Simulation summary

Compound; Symmetry; System; Functional; Remark; Result; observed
BaSrCdTeO6; Cm; -; RS-DDH; -; theoretical band gap 3.86 eV; -
trigonal diyttrium triselenide; P-3m1, No. 164; -; evGW@r²SCAN; -; theoretical band gap 2.38 eV; -
NbCoNiAl; F-43m; +1% uniaxial strain along [111]; WC; -; magnetization M 0.17 μB/atom; -
orthorhombic Cu2HgTe2; Pmmn, No. 59; -; PET-OMat-S (machine-learned potential); -; average volume per atom 22.6 Å3/atom; -
triclinic K2In2Si3GeO12; P1, No. 1; -; DFT (PBEsol); -; "G_VRH 52.86 GPa; Young's modulus (Voigt–Reuss–Hill average) 135.3 GPa; highest Γ-point phonon frequency of the simulation cell 993.1 cm^-1; KInGe2O6–KInSi2O6 mixing energy (C2/c endmembers as reference) 2.651 meV atom⁻¹; Voigt-Reuss-Hill Poisson ratio ν_VRH 0.280; polycrystalline longitudinal elastic wave velocity vl 6.324 km s⁻¹"; -
TaNi6Si4; P-6m2; -; HSE06 hybrid DFT; -; theoretical band gap 0.00 eV; -
trigonal SnGe9Si2; P3m1, No. 156; -; PET-MAD-S 1.6 (machine-learned potential); -; lowest zone-center optical phonon frequency (negative if imaginary) 35.09 cm^-1; -
rhombohedral Rb4SeTe; R-3m, No. 166; -; HSE06 hybrid DFT; -; lowest zone-center optical phonon frequency (negative if imaginary) 36.49 cm^-1; -
orthorhombic Br3F; Cmc2_1, No. 36; P = 4 GPa; HSE06+D3; -; theoretical band gap 2.47 eV; -
tetragonal Sc3NiAu2; P4/mmm, No. 123; -; HSE03; -; theoretical band gap 0.00 eV; -
orthorhombic YTaN2O; Pmc2_1, No. 26; -; PET-OMat-S (machine-learned potential); without LO-TO splitting; highest phonon wavenumber at q = 0 (without LO–TO splitting) 910 cm^-1; -
HgBr; I4/mmm; -; PET-OMAD-S+D3(BJ) (machine-learned potential); -; average volume per atom 27.5 Å3/atom; volume 30.00 Å³/atom (diffraction)
tetragonal TaSi2C3; I-4m2, No. 119; -; HSE06 hybrid DFT; doubtful: it includes the strain energy of another functional's geometry; ΔEf 0.07 eV per atom; -
tetragonal Al2TeSe4; I4/m, No. 87; -; DFT-LDA; doubtful: the k-points may have missed a band edge, or a crossing of bands; theoretical min. direct gap 1.725 eV; -
tetragonal W2Mo2Si7Ge; I4mm, No. 107; -; PET-OMat-S (machine-learned potential); -; ΔEf -0.35 eV per atom; -
trigonal TiMnTe4; P-3m1, No. 164; P = 1 GPa; DFT-LDA; -; magnetization M 0.44 μB/atom; -
tetragonal ScRh2Si2; I4/mmm, No. 139; -; DFT-LDA; -; average volume per atom 14.9 Å3/atom; -
orthorhombic BaSrMgSb2; Cmc2_1, No. 36; -; HSE06 hybrid DFT; -; theoretical band gap 1.12 eV; -
hexagonal NaCaLuH6; P-6, No. 174; -; PBEsol+SOC; doubtful; electron effective mass 1.07 m_e; -
orthorhombic LuAu4In; Cmmm, No. 65; -; PET-OMat-S (machine-learned potential); -; "G_VRH 29.89 GPa; Young's modulus (Voigt–Reuss–Hill average) 81.84 GPa; Voigt-Reuss-Hill Poisson ratio ν_VRH 0.369; polycrystalline longitudinal elastic wave velocity vl 3.080 km s⁻¹; isotropic aggregate VS 1.404 km s⁻¹; ΘD (elastic) 174.6 K"; -
fergusonite LuNbO4; C2/c; -; HSE06+BSE; doubtful; "EB of the lowest-lying direct exciton 0.828 eV; index of refraction at 589 nm (excitons included) 2.255"; -
tetragonal MnCo3Ga4; P4/mmm, No. 123; uniaxial [001] strain of +2%; HSE06 hybrid DFT; -; magnetization M 0.88 μB/atom; -
tetragonal Au3GaBi2; I4/mmm, No. 139; -; HSE06 hybrid DFT; -; "mean density of states in a window of roughly ±0.2 eV centred on EF 0.366 states/eV per atom; elastic stiffness constant C11 79.93 GPa; elastic stiffness constant C12 80.07 GPa; elastic stiffness constant C13 43.88 GPa; elastic stiffness constant C33 148.2 GPa; elastic stiffness constant C44 -5.73 GPa"; -
trigonal PbGe9Si2; P3m1, No. 156; -; PET-MAD-S 1.6 (machine-learned potential); without LO-TO splitting; highest phonon wavenumber at q = 0 (without LO–TO splitting) 375 cm^-1; -